Ag6Sn (space group R-3m) by DFT-r2SCAN -> enthalpy of formation 0.04 eV/atom
Ni4Sn3Sb (space group Pmm2) by DFT-r2SCAN -> enthalpy of formation -0.24 eV/atom
La2Fe3Co (space group R-3m) by DFT-r2SCAN -> enthalpy of formation 0.18 eV/atom
KHgOCl (space group Pmma) by r²SCAN+rVV10 -> enthalpy of formation -1.28 eV/atom
Nb10Ge6P (space group P-31m) by DFT-r2SCAN -> enthalpy of formation -0.63 eV/atom
SrPtO3 (space group P6_3mc) by DFT-r2SCAN -> enthalpy of formation -1.66 eV/atom
La6Bi3SbAs2 (space group C2/m) by r²SCAN+rVV10 -> enthalpy of formation -1.49 eV/atom
Ti2Fe2Ru2GaAl (space group P-4m2) by DFT-r2SCAN -> enthalpy of formation -0.50 eV/atom
RbMoF6 (space group Immm) by r²SCAN+U -> enthalpy of formation -2.83 eV/atom [expt.: RbMoF6 (R-3): formation enthalpy = -2099 kJ/mol (298 K, alkaline hypochlorite hydrolysis calorimetry)]
CuNb2Te4 (space group P3m1) by r²SCAN+rVV10 -> enthalpy of formation -0.42 eV/atom
LaCoGe3 (space group Cmmm) by DFT-r2SCAN -> enthalpy of formation -0.50 eV/atom
ZrTiIr (space group Imma) by DFT-r2SCAN -> enthalpy of formation -0.84 eV/atom